Simulation summary

cubic K$_2$ScCuI$_6$ (space group Fm$\bar{3}$m)
functional: PET-OMat-S (machine-learned potential)
energy of formation: -1.14 eV per atom

hexagonal YFe$_3$GaBi (space group P$\bar{6}$m2)
functional: PBEsol
remark: not the ground state
energy of formation: -0.03 eV per atom

Hf3Si2 (space group P4/mbm)
functional: PET-OMat-S (machine-learned potential)
energy of formation: -0.80 eV per atom

tetragonal Pb$_2$HfSnO$_6$ (space group P4/mmm)
functional: PBE
remark: doubtful: it includes the strain energy of another functional's geometry
energy of formation: -1.99 eV per atom

rhombohedral InGa$_2$P$_3$ (space group R3)
functional: PBEsol
energy of formation: -0.31 eV per atom

Fe2PtNi (space group P2/m)
functional: SCAN
remark: doubtful: it includes the strain energy of another functional's geometry
energy of formation: -0.21 eV per atom

monoclinic ordered Hf$_{0.5}$Zr$_{0.5}$SnO$_4$ (space group Pm)
functional: PBEsol
energy of formation: -2.45 eV per atom

orthorhombic BiSeCl (bismuth selenochloride) (space group Pnma)
functional: revPBE
remark: doubtful: it includes the strain energy of another functional's geometry
energy of formation: -0.57 eV per atom

CsYO2 (space group P63/mmc)
functional: PBE
remark: doubtful: it includes the strain energy of another functional's geometry
energy of formation: -2.84 eV per atom

trigonal MoSSe (space group P$\bar{3}$m1)
functional: PET-MAD-S 1.6+D3(BJ) (machine-learned potential)
energy of formation: -0.90 eV per atom

tetragonal Zr$_2$PtAg (space group P4/mmm)
functional: PBEsol
energy of formation: -0.49 eV per atom

orthorhombic Ga$_2$AlAsSb$_2$ (space group Imm2)
functional: rSCAN
remark: doubtful: it includes the strain energy of another functional's geometry
energy of formation: -0.31 eV per atom

trigonal Hf$_3$SSe$_4$Te (space group P3m1)
functional: PET-OMAD-S (machine-learned potential)
remark: doubtful: it includes the strain energy of another functional's geometry
energy of formation: -1.28 eV per atom

cubic NbAs (niobium arsenide) (space group Fm$\bar{3}$m)
functional: PET-OMAD-S (machine-learned potential)
energy of formation: -0.29 eV per atom

tetragonal HfNb$_2$N$_3$ (space group I4/mmm)
functional: PBE
energy of formation: -1.28 eV per atom

rhombohedral Ni$_4$AgCuSn$_2$ (space group R$\bar{3}$m)
functional: PBE
energy of formation: -0.09 eV per atom

hexagonal AlB$_7$Sb$_8$ (space group P$\bar{6}$m2)
functional: rev-vdW-DF2
remark: doubtful: it includes the strain energy of another functional's geometry
energy of formation: 0.93 eV per atom

hexagonal NbMoSe$_2$Te$_2$ (space group P$\bar{6}$m2)
functional: optB88-vdW
energy of formation: -0.55 eV per atom

willemite-II silicon nitride (space group I$\bar{4}$3d)
functional: PET-OMat-S+D3(BJ) (machine-learned potential)
energy of formation: -1.21 eV per atom
experiment: Si3N4 (β, P63): formation enthalpy = -827.8 kJ/mol, or -1.226 eV/atom

cubic Cs$_3$ScBr$_6$ (space group Fm$\bar{3}$m)
functional: PET-OMAD-S (machine-learned potential)
energy of formation: -1.89 eV per atom

trigonal Sn$_2$Sb$_2$O$_5$ (space group P$\bar{3}$m1)
functional: LDA
energy of formation: -0.92 eV per atom

tetragonal ordered BaZr$_{0.5}$Ti$_{0.5}$O$_3$ (space group P4/mmm)
functional: r2SCAN
remark: doubtful: it includes the strain energy of another functional's geometry
energy of formation: -3.49 eV per atom

TaWS4 (space group P-3m1)
functional: PBE+D3(BJ)
energy of formation: -1.04 eV per atom

monoclinic In$_3$AlN$_3$As (space group Pm)
functional: PET-OMat-S (machine-learned potential)
energy of formation: -0.18 eV per atom

orthorhombic TiCoPt$_2$Al$_2$ (space group Amm2)
functional: PBE
energy of formation: -0.74 eV per atom

orthorhombic WPt$_2$Si$_3$ (space group Pmc2$_1$)
functional: LDA
remark: doubtful: it includes the strain energy of another functional's geometry
energy of formation: -0.61 eV per atom

trigonal Ga$_5$AlAs$_3$Sb$_3$ (space group P3m1)
functional: MACE-MPA-0 (machine-learned potential)
energy of formation: -0.24 eV per atom

orthorhombic Fe$_3$Co$_3$Pb$_2$C$_2$ (space group Pmmm)
functional: LDA
remark: doubtful: it includes the strain energy of another functional's geometry
energy of formation: 0.12 eV per atom

cubic Pt$_2$Si (diplatinum silicide) (space group Fm$\bar{3}$m)
functional: PBEsol
energy of formation: -0.74 eV per atom
experiment: Pt2Si (I4/mmm): formation enthalpy = -190 kJ/mol (298.15 K, calorimetry)

In5Sb4Bi (space group R3m)
functional: PET-OMAD-S+D3(BJ) (machine-learned potential)
energy of formation: 0.04 eV per atom

Ta3Nb3Al4 (space group Amm2)
functional: MACE-MPA-0 (machine-learned potential)
energy of formation: -0.21 eV per atom

hexagonal ZrMoN$_2$ (space group P$\bar{6}$m2)
functional: PET-MAD-S 1.6 (machine-learned potential)
energy of formation: -1.07 eV per atom